{"compound": "1T-niobium ditelluride", "space_group": "P-3m1", "method": "PBE+D3(BJ)", "lattice parameter a [angstrom]": 3.634, "unit-cell parameter c [angstrom]": 6.586, "volumetric mass density [g/cm3]": 7.674, "mean nearest-neighbour distance [angstrom]": 2.789, "smallest separation between any niobium atom and another atom [angstrom]": 2.789, "lab value": "NbTe2 (P-3m1): a = 3.66 Å (nanostructure); NbTe2 (hexagonal): density 7.62 g/cm³"}
{"compound": "InNiAu", "space_group": "P63/mmc", "method": "SevenNet-0 (machine-learned potential)", "formation energy [eV/atom]": -0.1}
{"compound": "ZnPbSSe", "space_group": "Pmm2", "method": "WC", "directional harmonic mean hole mass ⟨1/mh*⟩⁻¹ [m_e]": 0.584}
{"compound": "Ga5In3Sb8", "space_group": "Pm", "method": "PET-OMAD-S (machine-learned potential)", "lowest zone-center optical phonon frequency (negative if imaginary) [cm^-1]": 27.45}
{"compound": "Zn3S2Se", "space_group": "P3m1", "system": "+3.6% biaxial strain in the (0001) plane, other dimensions held", "method": "Stillinger-Weber (force field)", "total energy per atom referenced to zero strain [meV/atom]": 30.27, "average in-plane stress (σxx + σyy)/2 (tensile > 0) [GPa]": 6.154}
{"compound": "MgHfO3 (magnesium hafnate)", "space_group": "I4/mcm", "method": "LDA", "remark": "doubtful", "directional harmonic mean hole mass ⟨1/mh*⟩⁻¹ [m_e]": 0.828}
{"compound": "GeSi9", "space_group": "I-4", "system": "-2.4% biaxial strain in the (001) plane", "method": "GGA-PBEsol", "volume [Å3/atom]": 20}
{"compound": "SnHfO4", "space_group": "P21212", "method": "GGA-PBEsol", "remark": "doubtful: the cells may differ in a second way, such as a distortion that only some of them made, so their differences needn't come from the stated change", "formation energy [eV/atom]": -2.7}
{"compound": "SnAg2Au", "space_group": "Pmm2", "system": "(010)-plane biaxial strain: -1.6%", "method": "SCAN", "density of states within about 0.2 eV of the Fermi energy [states/eV per atom]": 0.272}
{"compound": "Cu3GdS3", "space_group": "R-3", "method": "PBE+U", "maximum site-projected spin moment [μB]": 6.870}
{"compound": "MoWTaP3", "space_group": "P3m1", "method": "revPBE", "density of states within about 0.2 eV of the Fermi energy [states/eV per atom]": 0.449}
{"compound": "Al8Mn4Zr", "space_group": "I4/mmm", "system": "at 4 gigapascals", "method": "vdW-DF-cx", "volume [Å3/atom]": 14}
{"compound": "ZnHgCdS3", "space_group": "P3m1", "system": "(0001)-plane biaxial strain: -3.6%", "method": "GGA-PBEsol", "remark": "without LO-TO splitting", "highest phonon wavenumber at q = 0 (without LO–TO splitting) [cm^-1]": 340}
{"compound": "TaNbN2", "space_group": "P-6", "method": "GGA-PBE", "remark": "doubtful", "density of states within about 0.4 eV of the Fermi energy [states/eV per atom]": 0.131}
{"compound": "CoLi2Cl4", "space_group": "Cmmm", "method": "GGA-PBEsol", "formation energy [eV/atom]": -1.3}
{"compound": "TiHfSi4", "space_group": "F222", "method": "PET-OMAD-S (machine-learned potential)", "volume [Å3/atom]": 15}
{"compound": "Pd4GeSi3", "space_group": "Pm", "method": "SevenNet-l3i5 (machine-learned potential)", "volume [Å3/atom]": 16}
{"compound": "BiNbO4 (bismuth niobate)", "space_group": "Pnna", "method": "GGA-PBEsol", "volume [Å3/atom]": 14, "lab value": "volume 13.83 Å³/atom (diffraction)"}
{"compound": "CuSr2O2Br2", "space_group": "I4/mmm", "system": "(100)-plane biaxial strain: +2.4%", "method": "PBE+D3(BJ)", "volume [Å3/atom]": 20, "lab value": "unstrained CuSr2O2Br2 (I4/mmm): volume 19.50 Å³/atom (diffraction)"}
{"compound": "Na2MgC2O6", "space_group": "R-3", "system": "at 2.5 GPa", "method": "HSE06+D3(BJ)-ATM", "calculated E_gap [eV]": 6.5}
{"compound": "BaSi (barium monosilicide)", "space_group": "Cmcm", "method": "revPBE", "calculated E_gap [eV]": 0.0}
{"compound": "Bi3InTe3", "space_group": "R3m", "system": "(0001)-plane biaxial strain: +3%", "method": "optB88-vdW", "remark": "doubtful: the average over energy may be far from the value at the Fermi level itself, and can even change the other way", "density of states within about 0.2 eV of the Fermi energy [states/eV per atom]": 0.336}
{"compound": "Ti2TaHf3N6", "space_group": "C2/m", "system": "(001)-plane biaxial strain: -4.5%", "method": "GGA-PBEsol", "calculated E_gap [eV]": 0.0}
{"compound": "Nb2PbBaO6", "space_group": "P4/mmm", "method": "r²SCAN", "volume [Å3/atom]": 14}
{"compound": "CaCsBr2I", "space_group": "Pmma", "method": "GGA-PBE", "formation energy [eV/atom]": -2.0}
{"compound": "VTi2Sc", "space_group": "Pmm2", "method": "r²SCAN", "remark": "doubtful: a missing or small moment may come from starting with too little spin, or none", "density of states within about 0.2 eV of the Fermi energy [states/eV per atom]": 1.079, "avg. Fermi velocity vF [10⁵ m/s]": 2.199}
{"compound": "GeSi2", "space_group": "P3m1", "system": "(11-20)-plane biaxial strain: -1.6%", "method": "GGA-PBEsol", "lowest zone-center optical phonon frequency (negative if imaginary) [cm^-1]": 67.70}
{"compound": "AlGaCu2O4", "space_group": "P-3m1", "system": "(0001)-plane biaxial strain: +1.2%", "method": "GGA-PBEsol", "εs": 10}
{"compound": "Ir2CoAl3", "space_group": "C2/m", "system": "+2.4% uniaxial strain along [010]", "method": "GGA-PBEsol", "distance from Al to its farthest first-shell neighbor [angstrom]": 3.107, "mean transverse strain ε_trans [%]": -0.618}
{"compound": "NiNbSi", "space_group": "F-43m", "method": "WC", "calculated E_gap [eV]": 0.0}
{"compound": "Ba2SrTi3O9", "space_group": "Pm", "system": "+2.4% biaxial strain in the (001) plane, other dimensions held", "method": "r²SCAN", "total energy per atom referenced to zero strain [meV/atom]": 12.65, "average in-plane stress (σxx + σyy)/2 (tensile > 0) [GPa]": 6.649}
{"compound": "GaSc2Y3N6", "space_group": "P3m1", "system": "(11-20)-plane biaxial strain: +1.6%, cell clamped out of plane", "method": "GGA-PBEsol", "calculated Eg (direct) [eV]": 0.808}